Calculated properties

r²SCAN run on MgB4 (Pnma), Cu substituting for Mg, 1 in 8 finished: substitution energy E_sub = 1.9 eV
r2SCAN+D3(BJ) run on MoCa₂N₃ (001) (No. 2), film thickness 11.8 Å finished: E_vac − E_CBM = 2.8 eV
HSE06 run on Ni₄YbP₂ (001) (No. 136), film thickness 7.1 Å finished: computed VBM–CBM gap = 0.0 eV [expt.: bulk Ni4YbP2 (P42/mnm): band gap 0 eV (a metal, no gap)]
PBEsol run on PdKH (100) (No. 63), film thickness 13.6 Å finished: surface energy = 0.3 J/m²
HSE06 run on Mg2SiO4 (P-3m1), Pt substituting for Mg (site 2 of 2), 1 in 12 finished: lattice parameter a = 5.973 angstrom, c-axis lattice parameter = 4.820 angstrom, mean distance between the dopant and its 6 nearest neighbours = 2.238 angstrom, volume change per atom = 1.943 %
HSE06 run on GaCuPt₂ (No. 139) finished: density of states within about 0.4 eV of the Fermi energy = 0.207 states/eV per atom
r²SCAN run on AlB2-type ScB₂ (No. 191) finished: E_form = -0.9 eV/atom [expt.: formation enthalpy -307 kJ/mol, or -1.061 eV/atom (AlB2 type, solution calorimetry)]
r²SCAN run on MnN (Fm-3m), Cl substituting for N, 1 in 16 (remark: not the ground state) finished: density of states within about 0.4 eV of the Fermi energy = 0.477 states/eV per atom, degree of spin polarisation around EF = 18.00 %, total spin moment ms of the cell = 54.49 μ_B, maximum atom-resolved spin moment = 3.448 μ_B
HSE06 run on Al₃AgFe₂ (110) (No. 123), film thickness 8.1 Å finished: net magnetic moment μ = 0.8 Bohr magnetons per atom
PBEsol run on Ni8N (Fm-3m), (111) surface, 16.4 Å film finished: net magnetic moment μ = 0.3 Bohr magnetons per atom
PBEsol run on CdO (Pm-3n), neutral O vacancy, 24-atom cell finished: energy at which optical absorption first reaches 10 per micrometre = 1.221 eV, reflectance (589 nm) = 21.66 %, n(589 nm) = 1.954, imaginary refractive index (589 nm) = 1.118, n(193 nm) = 1.661, imaginary refractive index (193 nm) = 0.626
r²SCAN run on Au₇Pd (No. 225), neutral vacancy on the Pd sublattice, 32-site supercell finished: density of states within about 0.4 eV of the Fermi energy = 0.282 states/eV per atom
HSE06 run on Ti₆Rb₂O₁₃ (No. 12), neutral vacancy on the O sublattice (site 3 of 7), 42-atom cell, chemical potentials of the pure elements (remark: doubtful: it includes the strain energy of another functional's geometry) finished: formation energy = 5.8 eV
HSE06 run on GaZn₃La₂Ge₄ (No. 115), neutral Zn-on-La antisite defect, 30-site supercell finished: density of states within about 0.4 eV of the Fermi energy = 0.231 states/eV per atom
SCAN+rVV10 run on hexagonal Nb₅Si₃, Na substituting for Nb (8-fold site), 1 out of 20 (remark: doubtful: it includes the strain energy of another functional's geometry) finished: substitution energy E_sub = 3.0 eV
PBEsol+SOC run on double perovskite NbAlSr₂O₆, Fe substituting for Nb, 1 out of 4 finished: total spin moment ms of the cell = 2.998 μ_B, maximum atom-resolved spin moment = 2.278 μ_B, maximum absolute local orbital moment = 0.003 μ_B
r2SCAN+SOC run on Ba4PtPdBr2 (P2/m) finished: density of states within about 0.4 eV of the Fermi energy = 0.524 states/eV per atom
HSE06 run on ordered In₀.₅Al₀.₅P₀.₅Sb₀.₅ (No. 26), Ge substituting for Sb, 1 out of 8 (remark: doubtful) finished: substitution energy E_sub = 0.9 eV
r²SCAN run on rock-salt CdS (Fm-3m), Pd substituting for Cd, 1 in 27 finished: computed maximum bandgap in the neighbourhood of the Fermi energy = 0.527 eV, computed E_LUMO − E_HOMO = 0.527 eV [expt.: undoped CdS (phase not stated): band gap 2.3 eV (Pt-loaded photocatalyst)]
PBEsol run on ordered Ta₁.₇₅Nb₀.₂₅N (No. 156), O substituting for N (site 4 of 4), 1 out of 16 finished: substitution energy E_sub = -0.1 eV
SOGGA run on MoRbPO₅Cl (100) (No. 129), film thickness 6.5 Å finished: E_vac − E_CBM = 3.6 eV
LAK run on MnRhSb (F-43m) finished: net magnetic moment μ = 1.2 Bohr magnetons per atom [expt.: saturation moment per atom 1.21 μB (C1_b half-Heusler)]
LDA run on Mo₃TaC₄ (No. 221) (remark: doubtful: the cell and its end members may not have kept one structure) finished: mixing energy relative to TaC and MoC in the Fm3̄m structure = 4.911 meV per atom
r²SCAN run on BiHf₄Sc₄As₃ (No. 107) finished: volume = 21 Å3/atom
LDA run on LuLi₂KSb₂ (112̄0) (No. 164), film thickness 11.5 Å (remark: doubtful: it includes the strain energy of another functional's geometry) finished: surface energy = 0.6 J/m²
r²SCAN run on MnCaF₆ (No. 12) finished: maximum atom-resolved spin moment = 2.562 μ_B
HSE06 run on BiPt₉Hf₂ (No. 123), neutral Pt-on-Hf antisite defect, 24-site supercell finished: density of states within about 0.4 eV of the Fermi energy = 0.405 states/eV per atom
PET-OMat-S (machine-learned potential) run on HfMoGe (P31m), neutral Ge vacancy (next to 6 Hf and 3 Mo), 27-atom cell, from the pure elements finished: formation energy = 3.4 eV
MS-B86bl run on CoTiZrGe (No. 26) finished: computed VBM–CBM gap = 0.0 eV
r²SCAN run on Bi2SSe2 (Pnma), (001) surface, 11.5 Å film finished: surface energy = 0.2 J/m²
r²SCAN run on LiTl2SbCl6 (C2/m), Ti substituting for Sb, 1 in 4 finished: total spin moment ms of the cell = 1 μ_B, maximum atom-resolved spin moment = 0.868 μ_B
PBEsol0 run on ordered Cd₀.₁₂₅Hg₀.₁₂₅Zn₀.₇₅Se (No. 111), neutral native Se interstitial, 32-site supercell finished: computed maximum bandgap in the neighbourhood of the Fermi energy = 1.935 eV, computed E_LUMO − E_HOMO = 1.935 eV